Simulation summary

| Crystal | Space group | Case | expt. | Theory | Result |
|---|---|---|---|---|---|
| fcc titanium | - | point defect Sc_Ti, site fraction 1/27 | - | PBE | a 4.126 Å; average distance from the impurity site to the 12 nearest atoms 2.969 Å; per-atom volume change ΔV/V_0 1.242 % |
| orthorhombic AlCrO2Cl2 | Pmm2 | point defect N_O (site 2 of 2), dopant: N, 12.5% | - | PBE+D3(BJ) | a 3.164 Å; unit-cell parameter b 3.778 Å; c-axis lattice parameter 7.804 Å; average distance from the impurity site to the 4 nearest atoms 1.940 Å; per-atom volume change ΔV/V_0 -0.015 % |
| Bi2O2Se | I4/mmm | - | a = 3.886, c = 12.207 Å (high-resolution X-ray diffraction) | PBEsol | a 3.874 Å; c-axis lattice parameter 12.15 Å |
| TaNbMo2O11 | R3m | - | - | PBE+D3(BJ) | a 5.674 Å; c-axis lattice parameter 25.25 Å; calculated density 4.541 g/cc; mean NN distance 1.812 Å; avg. interlayer spacing 8.417 Å |